First-principles data

## C22H12S4 (P-1, #2), at 1 GPa
HSE06+D3 results
a-axis lattice constant: 5.843 angstrom
cell parameter along the b axis: 7.673 angstrom
cell parameter along the c axis: 17.97 angstrom
D_calc: 1.691 g/cm3
average nearest-neighbour interatomic distance: 1.229 angstrom
shortest S–neighbor distance in the first coordination shell: 1.728 angstrom
observed: C22H12S4 (P-1): a = 5.929, b = 7.85, c = 18.07 Å (single crystal, 93.2 K, single-crystal X-ray diffraction, on the paper's own axes)

## La12Zn3Al (P4/mmm)
r²SCAN results
a-axis lattice constant: 4.963 angstrom
cell parameter along the c axis: 19.79 angstrom
D_calc: 6.441 g/cm3
average nearest-neighbour interatomic distance: 3.491 angstrom

## Zr3Co2Cu (P4/mmm, #123), under biaxial strain of +1% in the (001) plane
r²SCAN results
a-axis lattice constant: 3.232 angstrom
cell parameter along the c axis: 9.437 angstrom
D_calc: 7.668 g/cm3
average nearest-neighbour interatomic distance: 2.763 angstrom
shortest Co–neighbor distance in the first coordination shell: 2.749 angstrom
longest Co bond length in the first coordination shell: 3.232 angstrom

## Ta2O5 (C2/m, #12)
HSE06 results
a-axis lattice constant: 8.615 angstrom
cell parameter along the b axis: 6.675 angstrom
cell parameter along the c axis: 5.889 angstrom
D_calc: 5.809 g/cm3
average nearest-neighbour interatomic distance: 1.870 angstrom
lattice parameter β (conventional cell): 131.7 deg
observed: Ta2O5 (L (β), orthorhombic, P21212): density = 8.31 g/cm³ (11-fold superstructure cell, X-ray density)

## B2 FeRh (Pm-3m, #221)
PBEsol results
a-axis lattice constant: 2.965 angstrom
D_calc: 10.12 g/cm3
average nearest-neighbour interatomic distance: 2.568 angstrom
observed: a = 2.987 Å (CsCl, antiferromagnetic phase)

## C10H10O4Te2 (P-1, #2), at 1 GPa
HSE06+D3 results
a-axis lattice constant: 5.488 angstrom
cell parameter along the b axis: 6.669 angstrom
cell parameter along the c axis: 8.194 angstrom
D_calc: 2.669 g/cm3
average nearest-neighbour interatomic distance: 1.198 angstrom
shortest Te–neighbor distance in the first coordination shell: 2.097 angstrom

## Li3TaO4 (Pmn21, #31), at 2.5 GPa
HSE06 results
a-axis lattice constant: 6.879 angstrom
cell parameter along the b axis: 5.896 angstrom
cell parameter along the c axis: 4.039 angstrom
D_calc: 5.387 g/cm3
average nearest-neighbour interatomic distance: 1.921 angstrom
shortest Ta–neighbor distance in the first coordination shell: 1.864 angstrom

## C4H6S2 (Fdd2)
r²SCAN+D3(BJ) results
remark: doubtful
a-axis lattice constant: 6.829 angstrom